DFT results

PBEsol gives K2S (Fm-3m) a volume of 32.6 Å³ per atom. Experiment gives K2S (Fm-3m) a volume of 33.65 Å³/atom (diffraction). B1WC gives tetragonal indium orthophosphate (No. 82) a calculated energy gap of 5.24 eV. In experiments on InPO4 (orthorhombic, Cmcm), the band gap is 4.5 eV. vdW-DF-cx predicts that LaGa2Cu3O6 (C2/m) (remark: doubtful: the cell and its end members may not have kept one structure) has a mixing enthalpy with respect to R-3m LaCuO2 and R-3m GaCuO2 of 87.91 meV per atom. PBEsol gives tetragonal Hf8In (No. 139) a DOS near E_F (about ±0.4 eV) of 1.029 states/eV per atom, a VRH shear modulus G of 54.19 GPa, a Hill-averaged Young's modulus of 139.4 GPa, a stiffness matrix element C11 of 187.4 GPa, a stiffness matrix element C12 of 56.83 GPa and a stiffness matrix element C13 of 86.90 GPa. SevenNet-l3i5 (machine-learned potential) gives rhombohedral CaLa2TiO6 (No. 146) a bulk modulus of 99 GPa. PBEsol predicts that tetragonal MgAg2SiS4 (No. 121) (remark: doubtful) has a directionally averaged hole effective mass (harmonic mean) of 1.048 m₀. PBEsol predicts that hexagonal Y3PtAl3Sn2 (No. 189) (on the lattice of Y3CoAl3Sn2) has a basal-plane resistivity due to electron-phonon scattering at 300 K of 48.32 uOhm cm, a phonon-limited resistivity along the c axis at 300 K of 73.29 uOhm cm, a λ_ep of 0.763 and an electronic mean free path at T = 300 K of 4.975 nm. PBEsol gives trigonal Mg2EuAs2 (No. 164) (remark: doubtful) a DOS near E_F (about ±0.2 eV) of 1.104 states/eV per atom. r2SCAN gives orthorhombic ordered Ga0.4Al0.6N (No. 44) (at 15 GPa) (remark: without LO-TO splitting) a highest-frequency Γ mode without LO–TO splitting of 847 cm⁻¹. HSE06 predicts that orthorhombic Ba2CaF6 (No. 71) (on the lattice of Ba2PbF6) has a calculated minimum vertical band gap of 8.410 eV. PET-OMat-S (machine-learned potential) gives rhombohedral ordered InP0.5As0.5 (No. 160) (+3% biaxial strain in the (0001) plane, other dimensions held) an E_strain of 18.73 meV per atom and an average in-plane normal stress (+ tensile, − compressive) of 3.334 GPa. r2SCAN gives AuCl (I41/amd) (remark: doubtful) a CBM effective mass of 0.23 m₀.